formula & symmetry & case & functional & result & lab value \\
\hline
rock-salt ScO & - & - & GGA-PBEsol & ω_log 24.0 meV; clean-limit London penetration depth 36 nm; intrinsic coherence length ξ0 27 nm; superconducting gap variation over the Fermi surface 61 %; λ × mean-squared phonon energy 968 meV² & - \\
tetragonal ScSr₂AsS₂ & I4/mmm & - & r²SCAN & high-frequency dielectric constant 9.57; minimum optical vibrational frequency 70 cm-1; highest zone-centre vibrational frequency including the LO shift 285 cm-1; greatest of the three principal refractive indices 3.35; largest principal component of the Born dynamical charge on scandium 5.27 e & - \\
orthorhombic TaBiO₂F₄ & Pnma & - & r²SCAN & V/N 14.1 A^3/atom & - \\
Y3Si2C2 & Cmmm & - & r²SCAN & solar absorptivity of a planar surface 54 %; −ε′/ε″ (532 nm) 0.00; power reflection coefficient at 532 nm 40 %; visible light transmittance of a film 10 nm thick 35 %; polarization-dependent reflectance difference (532 nm) 5 points & - \\
cubic PtLiSb & F4̄3m & - & r²SCAN & theoretical density 9.30 g/cm^3; decomposition energy (negative if stable) 7 meV/atom; cohesive energy 3.93 eV per atom; DOS at EF 0.45 per eV per atom & - \\
trigonal Pt₂CaO₆ & P3̄1m & - & r²SCAN & net magnetization 0.22 μ_B/atom & - \\
triclinic NbTe₄I & P1̄ & - & r2SCAN+D4 & CBM effective mass 0.89 mₑ & - \\
rhombohedral Sn₂MgCaO₆ & R3 & carriers: electrons & a thermal average over PBEsol's bands (fitted to HSE06's) & electron conductivity effective mass (HSE06) 0.349 mₑ & - \\
triclinic NaPF₆ & P1 & - & r2SCAN+rVV10 & V/N 14.8 A^3/atom & NaPF6 (Fm-3m): volume = 13.79 Å³/atom (diffraction) \\
trigonal Al₄ZrC₄ & P3̄m1 & - & r²SCAN & shear modulus μ 131.6 GPa; Young's modulus (Y) 319 GPa & - \\
NbSiTe & P4/nmm & - & r²SCAN & hyperbolic bandwidth 0.00 eV; C* (CIE L*C*h) 4; L* value 71; a* value -3; CIE 1976 colour parameter b* -3; lowest principal plasma energy 1.84 eV & - \\
rhombohedral Sr₂NCl & R3̄m & - & HSE & calculated band-gap energy 2.92 eV & - \\